DFT results

DFT-PBEsol predicts that PtNiSi in F$\bar{4}$3m, No. 216 (-3% biaxial strain in the (110) plane) has a volume of 13.3 Å³/atom.
EAM (force field) gives FePtPdNi in Pmm2, No. 25 (+2.4% biaxial strain in the (001) plane) a volume of 13.1 Å³/atom.
PET-OMat-S (machine-learned potential) gives Sc2GaAlO6 in Cm (+2.4% biaxial strain in the (100) plane) a volume of 11.7 Å³/atom.
DFT (LDA) gives ordered Si$_{2.5}$Ge$_{0.5}$C$_{2}$ in R3m, No. 160 a volume of 11.9 Å³/atom.
DFT-PBEsol predicts that Tl$_{2}$CdGeTe$_{4}$ in I$\bar{4}$2m, No. 121 (-1% uniaxial strain along [001]) has a volume of 30.1 Å³/atom. In the lab, unstrained Tl2CdGeTe4 (I-42m) shows a volume of 31.08 Å³/atom (175 K, diffraction).
DFT-PBE predicts that chalcopyrite NaPN$_{2}$ in I$\bar{4}$2d, No. 122 has a volume of 11.2 Å³/atom. As measured, it has a volume of 10.78 Å³/atom (diffraction).
DFT-PBE gives Zr$_{3}$CrCo$_{8}$ in R3m, No. 160 a volume of 13.3 Å³/atom.
PET-OMAD-S+D3(BJ) (machine-learned potential) predicts that monoclinic indium(II) selenide has a volume of 23.8 Å³/atom.
PBE+U gives NaCu$_{3}$O$_{2}$ in R$\bar{3}$m, No. 166 a volume of 15.6 Å³/atom.
PET-OMAD-S (machine-learned potential) gives Ta$_{2}$TiVC$_{4}$ in C2/m, No. 12 (+2.4% uniaxial strain along [010]) a volume of 10.3 Å³/atom.
DFT-PBEsol predicts that ordered W$_{0.5}$Mo$_{0.5}$N in P3m1, No. 156 has a volume of 9.9 Å³/atom.
DFT-PBE gives ordered BiTa$_{0.5}$Nb$_{0.5}$O$_{4}$ in Pm, No. 6 a volume of 14.8 Å³/atom.
PBE+U gives Ba2CaCr2O7 in Cmcm a volume of 13.5 Å³/atom.
DFT-PBEsol predicts that stishovite (SiO2) in P42/mnm has a volume of 8.0 Å³/atom. Experimentally, SiO2 (P42/mnm) has a volume of 7.77 Å³/atom (diffraction).
PBE+D3(BJ) gives hafnium(IV) telluride (HfTe$_{2}$) in P$\bar{3}$m1, No. 164 (remark: doubtful) a volume of 28.6 Å³/atom.
SevenNet-0 (machine-learned potential) predicts that WCr$_{3}$N$_{4}$ in P$\bar{6}$m2, No. 187 (-2.4% biaxial strain in the (11-20) plane) has a volume of 8.8 Å³/atom.